Simulation summary

We ran PBEsol on In2GaAlO6 (R3) and found that its electron effective mass is 0.22 m0.
We ran SevenNet-l3i5 (machine-learned potential) on ordered Sn0.75Si0.25C (P-43m) (-0.8% biaxial strain parallel to (001)) and found that its average volume per atom is 15 Å³/atom.
We ran PBEsol0 on AgCu3O2 (Cmce) and found that its computed band gap Eg is 2.5 eV.
We ran PBE on ordered PbS0.2Te0.8 (I4/mmm) and found that its electron effective mass is 0.19 m0.
We ran PET-OMat-S+D3(BJ) (machine-learned potential) on Al5Sb4Bi (R3m) and found that its incompressibility is 52 GPa.
We ran SevenNet-0+D3(BJ) (machine-learned potential) on Li3Cl2F (I4/mmm) and found that its Voigt–Reuss–Hill shear modulus is 24.22 GPa, its isotropic Young's modulus in the Voigt–Reuss–Hill (VRH) scheme is 58.60 GPa, its elastic constant C11 is 78.21 GPa, its elastic constant C12 is 14.87 GPa, its elastic constant C13 is 18.31 GPa and its elastic constant C33 is 49.12 GPa.
When CdZnW2O8 (P2) ([100] axis strained uniaxially by +1.2%) is calculated with PBE, the electron effective mass is 1.63 m0.
We ran PET-OMat-S (machine-learned potential) on an atomically thin sheet of Ga4Te2SeS (-2% uniaxial strain along the shortest lattice vector) and found that its energy relative to the unstrained structure is 2.748 meV atom⁻¹ and its 2D uniaxial stress σ (positive in tension) is -1.307 N/m.
We ran HSE06@PBE on anatase-type SnO2 and found that its computed smallest valence-to-conduction band gap at the same k-point is 3.788 eV. As measured, SnO2 (P42/mnm) has a band gap of 3.5 eV (approximate).
We ran PBE on Y4Fe3B6 (R-3m) and found that its total magnetic moment per atom is 0.2 μB/atom.
When RuMnO4 (Pmmm) (-2% biaxial strain in the (001) plane) is calculated with PBEsol, the average volume per atom is 9 Å³/atom.
When InCuO (C2/c) (under 4 GPa) is calculated with r²SCAN, the D(E) averaged from about 0.4 eV below to about 0.4 eV above EF is 0.179 states/eV per atom.
When In4Ga2N3As3 (Cm) is calculated with PBEsol, the heat of formation is 0.0 eV per atom.
When Ba5OSe4 (I4/mmm) is calculated with PBEsol, the computed smallest valence-to-conduction band gap at the same k-point is 1.346 eV.
When GeSiO4 (I-4m2) is calculated with SevenNet-0 (machine-learned potential) (remark: without LO-TO splitting), the highest phonon wavenumber at q = 0 (without LO–TO splitting) is 864 1/cm.
When MgCdZn2O4 (Pm) is calculated with HSE06, the computed band gap Eg is 2.4 eV.
We ran r²SCAN on Hf3WTi2N6 (C2/m) and found that its crystallographic density Dx is 11.65 g/cm³, its mean nearest-neighbor separation is 2.171 Å, its a is 9.847 Å, its b is 4.403 Å, its cell length c is 6.231 Å and its β (conventional cell) is 108.4 deg.
We ran PBE+D3 on NaCl-type KH and found that its average volume per atom is 22 Å³/atom. When KH (Fm-3m) is measured, the volume is 23.15 Å³/atom (diffraction).
We ran rev-vdW-DF2 on SnSi2O6 (C2) ([001] axis strained uniaxially by -2%) and found that its average volume per atom is 14 Å³/atom.
We ran PBEsol on hexagonal Rb3Sb (remark: doubtful: the gap is so narrow that the bands may be crossed or inverted) and found that its computed smallest valence-to-conduction band gap at the same k-point is 0.245 eV. When Rb3Sb (cubic, Li3Bi type, Fm-3m) is measured, the band gap is 1.0 eV (p-type).
We ran PBE on Hf2TiS6 (C2/m) (+2% biaxial strain parallel to (001)) and found that its computed smallest valence-to-conduction band gap at the same k-point is 0.516 eV.
When ordered Sn0.5Si0.5O2 (F-43m) (under 5 GPa) is calculated with r²SCAN, the electron effective mass is 0.53 m0.
When Zr2NiCo3 (R-3m) is calculated with PBE, the crystallographic density Dx is 8.398 g/cm³, the mean nearest-neighbor separation is 2.581 Å, the a is 4.897 Å, the cell length c is 11.94 Å and the average of the 6 shortest interatomic distances from the Ni site is 2.441 Å.
We ran PBEsol on Co4N (Pm-3m) (on the lattice of Mn4N) and found that its computed band gap Eg is 0.0 eV.